Calculated properties

Formula & Symmetry & System & experiment & Method & Remark & Result \\
\hline
Ti6GaAl5 & C2/m & (001) surface, 17.8 Å film & - & PBEsol & - & surface energy per unit area 1.84 J/m^2 \\
(11-20) Cd2AsCl surface & No. 156 & 6.6 Å slab & - & HSE06 & - & electron affinity χ 3.91 eV \\
3R-molybdenum disulfide & No. 160 & isolated sheet, 5 monolayers & - & PBE+D3(BJ) & - & cleaving energy 0.55 J/m^2 \\
CsRbO2 & Imm2 & (100) surface, 6.3 Å film & - & PBE+D3 & doubtful: it includes the strain energy of another functional's geometry & surface energy per unit area 0.53 J/m^2 \\
copper thallium indium selenide Cu2TlInSe4 & No. 82 & Pt dopant on a Cu site (site 2 of 2), site fraction 1/8 & - & PET-OMat-S (machine-learned potential) & - & substitutional energy 0.95 eV \\
Si5C3Ge2 & R3m & - & - & GFN1-xTB (tight binding) & doubtful: it relaxed to a cell whose proportions differ from the given one's by over 8% & C33 295.6 GPa; C44 58.39 GPa; Hill-averaged Poisson ratio 0.267; Vickers hardness predicted by an empirical model 10.36 GPa \\
(110) thortveitite-type yttrium disilicate surface & - & 10.7 Å slab & - & PBEsol & - & ionisation energy 6.36 eV \\
ordered Ge0.5Sn0.5O2 & No. 14 & neutral Ge-site vacancy, supercell of 36 atoms & - & PBE & - & net spin magnetic moment per cell 4 μB; maximum site-projected spin moment 0.450 μB \\
In5GaTe3Se3 & - & isolated sheet & - & r2SCAN & - & electron affinity χ 4.02 eV \\
Ge2SiC3 & No. 8 & Sb dopant on a Ge site (3-fold site), site fraction 1/12 & - & PBE & - & substitutional energy 2.04 eV \\
rocksalt tin selenide & No. 225 & Bi dopant on a Sn site, Bi doping level: 25% & - & r2SCAN & - & a-axis length 6.057 Å; average distance from the dopant site to its 6 nearest neighbors 3.028 Å; atomic volume change ΔΩ/Ω0 1.926 % \\
bismuth tellurochloride & No. 186 & neutral Cl self-interstitial, biaxial ε∥ = +1.6%, (0001) plane in the ordered lattice's basis, cell size 24 atoms & undoped BiTeCl (polar hexagonal layered, P63mc): band gap = 0.7 eV (optical spectroscopy) & PBEsol+D3 & doubtful & computed largest energy gap near the Fermi level 0.597 eV \\
(110) gallium arsenide surface & - & 22.0 Å slab & ionisation energy = 5.4 eV (single crystal, (110) face, cleaved surface, photoelectric yield spectra) & MS2 & - & ionisation energy 5.09 eV \\
Sn3Ge4SiC2 & No. 8 & - & - & MACE-MPA-0 (machine-learned potential) & - & VRH shear modulus G 28.48 GPa; Young's modulus E in the Hill approximation 75.51 GPa; highest Gamma-point phonon wavenumber of the calculated cell 471.4 cm-1; E_mix (ref. Sn3Ge4Si3 and Sn3Ge4C3, both Cm) 24.25 meV/atom; Hill-averaged Poisson ratio 0.326; Vickers hardness predicted by an empirical model 4.300 GPa \\
nickel orthotellurate & No. 146 & Fe dopant on a Ni site (site 3 of 3), site fraction 1/12 & - & PBEsol & - & a-axis length 5.077 Å; c 13.79 Å; average distance from the dopant site to its 6 nearest neighbors 2.055 Å; atomic volume change ΔΩ/Ω0 0.712 % \\
SbGa2AlP4 & No. 5 & - & - & GFN1-xTB (tight binding) & - & volume per atom 21.4 Å3/atom \\
(0001) hafnium surface & No. 191 & 7.1 Å slab & - & LDA & - & surface energy per unit area 1.99 J/m^2 \\
(110) beta1-NiZn surface & - & 3.8 Å slab & - & PBE & - & density of states N(E) averaged over approximately EF ± 0.2 eV 0.557 states/eV per atom \\
ferroselite (iron diselenide) & - & (100) slab, 7.1 Å slab & bulk FeSe2 (Pnnm): band gap = 0.9 eV & LDA & doubtful & computed bandgap energy 0.00 eV \\
platinum palladium silicide PtPdSi2 & No. 26 & (010) slab, 12.1 Å slab & - & rev-vdW-DF2 & - & density of states N(E) averaged over approximately EF ± 0.2 eV 0.475 states/eV per atom \\
CsRbB2C14 & Cm & neutral B vacancy, 36-atom cell & - & PW91 & - & net spin magnetic moment per cell 1 μB; maximum site-projected spin moment 0.290 μB \\
K3Mg2CdF9 & P-3m1 & - & - & PET-MAD-S 1.6 (machine-learned potential) & - & ΔHf -3.30 eV per atom \\
(0001) beta-tin nitride surface & - & 8.7 Å slab & Sn3N4 (Fd-3m): ionisation energy = 5.9 eV (film) & r2SCAN & - & ionisation energy 5.91 eV \\
Ag-Co-Sn compound Ag2CoSn & No. 129 & - & - & PBE & doubtful: it includes the strain energy of another functional's geometry & ΔHf 0.20 eV per atom \\
barium hafnium tin oxide Ba3Hf2SnO9 & No. 123 & Y dopant on a Ba site (site 2 of 2), site fraction 1/6 & - & PW91 & doubtful: it includes the strain energy of another functional's geometry & substitutional energy 0.48 eV \\
(100) gallium niobate surface & No. 119 & 5.7 Å slab & - & SevenNet-0 (machine-learned potential) & - & surface energy per unit area 0.61 J/m^2 \\
(11-20) ordered Sr0.2Ca0.8S surface & No. 166 & 8.1 Å slab & - & optB88-vdW & doubtful: it includes the strain energy of another functional's geometry & surface energy per unit area 1.11 J/m^2 \\
titanium iridium silicide Ti3IrSi4 & No. 6 & neutral Ti-site vacancy (site 1 of 3), supercell of 32 atoms & - & r2SCAN & - & mean outward NN displacement Δr around the defect -0.135 Å; largest atomic shift in the host crystal 0.230 Å \\
PbSnSe2 & R-3m & - & - & vdW-DF-cx & - & computed gap between the highest occupied and lowest unoccupied levels 0.146 eV \\
ordered ZrS1.5Te0.5 & No. 156 & neutral Zr-site vacancy (3-fold site), 24 atoms per supercell, pure elements as reference & - & PBE+D3(BJ) & doubtful: the cell, or its vacuum, may be too small for this result & defect formation energy 4.81 eV \\
AgBiPCl & - & S dopant on a P site in a sheet, +1% in-plane biaxial strain, 25% S doping & - & WC & doubtful: the moment doesn't fit the electron count, so bands are partly filled on this k-mesh & net spin magnetic moment per cell 0.850 μB; maximum site-projected spin moment 0.212 μB \\
TiNb2N3 & Cmcm & (010) surface, 15.3 Å film & - & PBEsol & - & surface energy per unit area 2.42 J/m^2 \\